Calculated properties

1. aluminum gallium phosphide AlGa$_2$P$_3$ in Imm2, no. 44, P = 8 GPa: DFT-PBEsol elastic Debye temperature 456.7 K
2. RhCuAl$_2$ intermetallic in P4/mmm, no. 123: DFT-PBE elastic Debye temperature 433.8 K
3. hcp Fe in P63/mmc: DFT (r2SCAN) (remark: doubtful) elastic Debye temperature 705.9 K; vs experiment: Fe (α, Im-3m): Debye temperature = 470 K
4. tetragonal TaRu: DFT-PBEsol elastic Debye temperature 305.8 K
5. wurtzite BP in P63mc: DFT-PBEsol elastic Debye temperature 1067 K; vs experiment: BP (F-43m): Debye temperature = 950 K (calorimetric, T→0 limit from published cryogenic heat capacities)
6. indium sodium oxide InNa$_3$O$_2$ in Pmmm, no. 47: MACE-MPA-0 (machine-learned potential) elastic Debye temperature 338.8 K
7. ZrZn$_2$Al intermetallic in P4/mmm, no. 123, fixed ZrZn$_2$Ga cell: DFT-PBE elastic Debye temperature 426.1 K
8. In2AlP2As in P3m1: DFT-PBEsol elastic Debye temperature 315.2 K
9. ScIn2AlN4 in P3m1: DFT-PBEsol elastic Debye temperature 453.1 K
10. B$_8$N$_7$P in Cm, no. 8: PET-MAD-S 1.6 (machine-learned potential) elastic Debye temperature 1683 K
11. wurtzite indium phosphide: DFT-PBE elastic Debye temperature 289.0 K; vs experiment: InP (F-43m): Debye temperature = 425 K (quoted as acoustic-phonon Debye temperature, approximate)
12. GeHfN$_2$ in R$\bar{3}$m, no. 166: optB88-vdW elastic Debye temperature 471.0 K
13. ordered Si$_{0.5}$Sn$_{0.5}$ in P6$_3$/mmc, no. 194: DFT-PBE elastic Debye temperature 237.4 K
14. Ni in Fm-3m: DFT-PBEsol elastic Debye temperature 522.5 K; vs experiment: Debye temperature = 375 K (fcc)
15. sodium copper oxide NaCuO in P4/mmm, no. 123: DFT-PBEsol elastic Debye temperature 418.1 K
16. tin monosulfide in P$\bar{6}$m2, no. 187: DFT (LDA) elastic Debye temperature 213.3 K; vs experiment: SnS (orthorhombic, Pnma): Debye temperature = 270 K (80 K)
17. PdAu$_4$Cu$_3$Sn$_4$ intermetallic in C2/m, no. 12: DFT (LDA) elastic Debye temperature 218.4 K
18. ordered In$_{0.5}$Ga$_{0.5}$As$_{0.5}$Sb$_{0.5}$ in Pmm2, no. 25: MACE-MPA-0 (machine-learned potential) elastic Debye temperature 217.5 K
19. bcc antimony: vdW-DF elastic Debye temperature 149.8 K; vs experiment: Sb (R-3m): Debye temperature = 207 K (calorimetric)
20. tungsten tin sulfide WSnS$_4$ in Imma, no. 74: DFT-PBEsol elastic Debye temperature 252.1 K
21. tungsten trioxide in Pm$\bar{3}$m, no. 221: PET-MAD-S 1.6 (machine-learned potential) elastic Debye temperature 568.0 K; vs experiment: WO3 (phase not stated): Debye temperature = 380 K (1 to 55 K, calorimetric, heat capacity)
22. In3GaSb4 in Cm: MACE-MPA-0 (machine-learned potential) elastic Debye temperature 194.9 K
23. In4PAs3 in Pc: MACE-MPA-0 (machine-learned potential) elastic Debye temperature 228.4 K
24. fcc silver: DFT-PBE elastic Debye temperature 212.4 K; vs experiment: Debye temperature = 212 K